DFT-r2SCAN predicts that Y2Pt2Ag in Immm, #71 has a theoretical density of 10.56 g/cm3, an avg. NN distance rNN of 2.772 Å, a unit cell dimension a of 4.404 Å, a b-axis length of 5.999 Å, a c-axis lattice parameter of 8.045 Å and an average nearest-neighbor distance at the 4-coordinate Ag site of 2.765 Å.
DFT-r2SCAN predicts that Y2NiSi in Amm2 has a theoretical density of 5.136 g/cm3, an avg. NN distance rNN of 2.697 Å, a unit cell dimension a of 4.047 Å, a b-axis length of 3.985 Å, a c-axis lattice parameter of 10.61 Å and an average nearest-neighbor distance at the 2-coordinate Ni site of 2.452 Å.
DFT-HSE06 predicts that Zn2SnSiSbP3 in P1, #1 has a theoretical density of 4.478 g/cm3, an avg. NN distance rNN of 2.367 Å, a unit cell dimension a of 5.687 Å, a b-axis length of 5.716 Å, a c-axis lattice parameter of 6.873 Å and an average distance from P to its 4 nearest neighbors of 2.410 Å.
DFT-r2SCAN predicts that ordered CdSe0.25Te0.75 in Cmmm, #65 has a theoretical density of 7.047 g/cm3, an avg. NN distance rNN of 2.961 Å, a unit cell dimension a of 8.500 Å, a b-axis length of 11.99 Å, a c-axis lattice parameter of 4.214 Å and an average nearest-neighbor distance at the 6-coordinate Cd site of 2.995 Å.
rVV10 predicts that HfSeTe in P3m1, #156 has a theoretical density of 7.456 g/cm3, an avg. NN distance rNN of 2.776 Å, a unit cell dimension a of 3.900 Å, a c-axis lattice parameter of 6.511 Å and an average nearest-neighbor distance at the 6-coordinate Hf site of 2.813 Å.
DFT-HSE06 gives ordered Sc2Te2.5Se0.5 in C2, #5 a theoretical density of 5.086 g/cm3, an avg. NN distance rNN of 2.814 Å, a unit cell dimension a of 12.44 Å, a b-axis length of 7.183 Å, a c-axis lattice parameter of 7.684 Å and a conventional-cell β of 121.5 deg.
DFT-r2SCAN predicts that ZrTiSi in P4/nmm, #129 has a theoretical density of 5.254 g/cm3, an avg. NN distance rNN of 2.711 Å, a unit cell dimension a of 3.795 Å, a c-axis lattice parameter of 7.338 Å and a min. NN distance for Ti of 2.676 Å.
DFT-r2SCAN predicts that ZnCdSi2P3As in P1, #1 has a theoretical density of 4.032 g/cm3, an avg. NN distance rNN of 2.318 Å, a unit cell dimension a of 5.567 Å, a b-axis length of 5.596 Å, a c-axis lattice parameter of 6.593 Å and an average distance from Zn to its 4 nearest neighbors of 2.418 Å.
DFT-r2SCAN predicts that Heusler LiAg2In in Fm-3m has a theoretical density of 7.893 g/cm3, an avg. NN distance rNN of 2.846 Å, a unit cell dimension a of 6.573 Å and an average nearest-neighbor distance at the 8-coordinate Li site of 2.846 Å. Experiment gives LiAg2In (Fm-3m) a = 6.57 Å (290 K, X-ray powder diffraction).
DFT-r2SCAN predicts that HgBeS2 in Cm, #8 has a theoretical density of 5.881 g/cm3, an avg. NN distance rNN of 2.216 Å, a unit cell dimension a of 12.43 Å, a b-axis length of 3.705 Å, a c-axis lattice parameter of 6.780 Å and a conventional-cell β of 98.12 deg.
DFT-PBEsol gives Sc4Zr2Al2ON in I4/mmm, #139 a theoretical density of 4.454 g/cm3, an avg. NN distance rNN of 2.343 Å, a unit cell dimension a of 6.103 Å, a c-axis lattice parameter of 8.933 Å and an average nearest-neighbor distance at the 12-coordinate Al site of 3.088 Å.
DFT-r2SCAN predicts that La3YRh4 in Cm, #8 has a theoretical density of 8.304 g/cm3, an avg. NN distance rNN of 2.874 Å, a unit cell dimension a of 7.881 Å, a b-axis length of 8.308 Å, a c-axis lattice parameter of 5.938 Å and a conventional-cell β of 109.3 deg.